First-principles data

BiCu$_2$O$_4$ (No. 88) was studied in r2SCAN, where its energy of formation equals -0.94 eV/atom.
Within r2SCAN, GeLuNi (No. 62) is found to have a density of 10.22 g/cm³, an energy above competing phases of -54 meV/atom, a cohesive energy of 5.12 eV/atom and a states at Fermi level of 0.45 per eV per atom.
Within r²SCAN+U, AcCoO$_3$ (No. 167) (NSP calculation) is found to have a computed band gap of 0.93 eV.
Fe$_2$LiNaS$_4$ (No. 4) was studied in r2SCAN, where its volume equals 21.4 Å³/atom.
Measurements on CaMnSi (P4/nmm) find a volume of 20.82 Å³/atom (diffraction). Within r2SCAN, CaMnSi (No. 139) is found to have a volume of 20.4 Å³/atom.
Within r²SCAN+rVV10, B2 lead(II) sulfide is found to have a net moment of 0.00 μB/atom.
Within r²SCAN+U, F$_5$LiV$_2$ (No. 141) is found to have a computed band gap of 2.69 eV.
Cu$_6$Ir$_3$Sc$_2$Zn$_6$ (No. 139) was studied in r2SCAN, where its volume equals 13.6 Å³/atom.
As measured, Na2C2 (I41/acd) has a formation enthalpy of 17.16 kJ/mol (298 K). Within r2SCAN, Na$_2$C$_2$ (sodium carbide) (No. 14) is found to have an energy of formation of 0.12 eV/atom.
Within r2SCAN, Ac$_4$C$_2$Cl$_5$ (No. 12) is found to have a volume of 27.3 Å³/atom.
CoFeSc (No. 74) was studied in r2SCAN, where its largest atomic moment equals 2.65 μB and its size of the spin polarisation at Fermi level equals 32 %.
Within r2SCAN, MnPaSi$_3$ (No. 107) is found to have an energy of formation of -0.39 eV/atom.
Within r2SCAN, CaN$_4$Si$_2$Sr (No. 4) is found to have a volume of 13.3 Å³/atom.
Within r2SCAN, Na$_3$PS$_2$Se$_2$ (No. 18) is found to have a density of 2.91 g/cm³, an energy above competing phases of 6 meV/atom and a cohesive energy of 3.18 eV/atom.
MoCrNi2P4 (P-6m2) was studied in r2SCAN, where its volume equals 13.0 Å³/atom.
YIr2Ga2 (P4/nmm) was studied in PBE, where its shear modulus equals 28.1 GPa and its Young's modulus equals 79 GPa.
Within r2SCAN, Cs$_2$HgS$_2$ (No. 139) is found to have a net moment of 0.00 μB/atom.
Experiment gives Cd2B2O5 (P1) a volume of 11.68 Å³/atom (diffraction). Cd2B2O5 (C2) was studied in r2SCAN, where its volume equals 11.6 Å³/atom.
Gd$_2$O$_4$Pd (No. 139) was studied in r2SCAN, where its volume equals 13.3 Å³/atom.
Measurements on K2S4Zn3 (P2/c) find a band gap of 3.7 eV (powder, diffuse reflectance). Within PBE, K$_2$S$_4$Zn$_3$ (No. 72) is found to have a computed least direct gap of 2.57 eV.
Experiment gives FeZr2 (I4/mcm) a volume of 19.01 Å³/atom (diffraction). Within r2SCAN, FeZr$_2$ (No. 140) (NSP calculation) is found to have a volume of 18.6 Å³/atom.
Within HSE06, Y$_2$Ti$_2$O$_5$S$_2$ (YTOS) (No. 139) is found to have an energy of formation of -3.09 eV/atom.
Within r2SCAN, LiTc (No. 187) (NSP calculation) is found to have a shear modulus of 23 GPa and a Young's modulus of 64 GPa.
Na3BiZn2O6 (C2/m) was studied in DD-r²SCANH with spin-orbit coupling, where its computed band gap equals 3.99 eV.
Within r²SCAN+U, Co$_2$O$_6$Re (No. 102) is found to have an energy of formation of -1.49 eV/atom.
Measurements on AgGaSe2 (I-42d) find a density of 5.84 g/cm³ (chalcopyrite, X-ray) and a cohesive energy of 3.651 eV per atom (mass spectrometry). chalcopyrite AGSe was studied in r²SCAN+rVV10, where its density equals 5.69 g/cm³, its energy above competing phases equals -28 meV/atom and its cohesive energy equals 3.42 eV/atom.
SmBi3O4Cl4 (Pmm2) was studied in HSE06 (remark: 4f levels left out), where its computed least direct gap equals 3.79 eV.
triclinic ferrous molybdate (P-1, no. 2) was studied in r²SCAN+U, where its volume equals 10.9 Å³/atom.
Within r²SCAN+rVV10, CaCl$_6$Pd (No. 146) is found to have a net moment of 0.00 μB/atom.
NdPt$_2$Zn$_4$ (No. 136) was studied in r2SCAN, where its energy of formation equals -0.72 eV/atom.
Pb2NiTeO6 (R-3) was studied in r²SCAN+U, where its computed band gap equals 2.55 eV.
Within r2SCAN, LaO$_6$OsTc (No. 149) is found to have an energy of formation of -2.08 eV/atom.